DFT results

InGa2P2As [Cm] by PET-OMAD-S (machine-learned potential) → incompressibility 68 GPa
SrHSCl [P6_3mc] by r²SCAN (remark: doubtful: it relaxed to a cell whose proportions differ from the given one's by over 8%) → wavenumber of the lowest-lying optical phonon at the Brillouin zone centre (negative if imaginary) 21.47 cm⁻¹
rock-salt InSe [Fm-3m] by PET-MAD-S 1.6 (machine-learned potential) (remark: doubtful: it includes the strain energy of another functional's geometry) → enthalpy of formation -0.6 eV atom⁻¹ [measured: InSe (phase not stated): formation enthalpy -118 kJ/mol (powder, 298.15 K, uncertainty 13 kJ/mol, auxiliary data not documented, oxygen combustion calorimetry)]
TaTiW3 [I4mm] by PBEsol+DMFT → maximum long-time d-shell magnetic moment in the paramagnetic phase 0.099 Bohr magnetons, largest instantaneous d-electron local moment 1.593 Bohr magnetons, quasiparticle mass enhancement 1.032
Sn5Se6 [C2/m] by MACE-MPA-0 (machine-learned potential) → incompressibility 30 GPa
BePbSn2Te4 [P2/m] by PET-OMAD-S (machine-learned potential) → wavenumber of the lowest-lying optical phonon at the Brillouin zone centre (negative if imaginary) -163.1 cm⁻¹
In2AlN3 [P3m1], -1% biaxial strain in the (0001) plane by r²SCAN → lattice parameter a 3.347 Å, length of lattice vector c 8.434 Å, volumetric mass density 6.061 g cm⁻³, mean NN distance 2.010 Å, distance from nitrogen to the closest atom in its first coordination shell 1.855 Å, maximum first-shell bond length around nitrogen 2.185 Å
CuNbO3 [C2/m], +1.6% biaxial strain in the (001) plane by PET-OMAD-S+D3(BJ) (machine-learned potential) → average volume per atom 13 Å^3/atom [measured: unstrained CuNbO3 (C2/m): volume 13.54 Å³/atom (diffraction)]
Zr2Sn3S10 [P-3m1] by optB88-vdW → electron band mass 0.65 m_e
Ge2S2SeTe [P3m1] by vdW-DF3-opt1 → average volume per atom 22 Å^3/atom
TiWPtAl3 [Amm2] by SevenNet-0 (machine-learned potential) → enthalpy of formation -0.6 eV atom⁻¹
TaCu3 [Pm-3m] by rVV10 → electronic DOS in a window of about ±0.2 eV centered on the Fermi energy 1.528 states/eV per atom, average band velocity magnitude at EF 2.362 10⁵ m/s
BC8 Si, +0.5% biaxial strain in the (111) plane by vdW-DF2 → strain energy 0.536 meV per atom, average in-plane stress (tensile positive) 0.829 GPa
GeSi5 [I-4m2], -3% uniaxial strain along [110], other dimensions held by HSE12s → calculated Eg (direct) 1.066 eV
AgCuZn2 [Pmmn] by PBEsol → calculated VBM–CBM gap 0.0 eV
In2Ga2Se2STe [Cm] by LDA (remark: doubtful: it includes the strain energy of another functional's geometry) → ΔH_mix relative to In2Ga2Se3Te (Cm) and In2Ga2S3Te (Cm) 9.283 meV per atom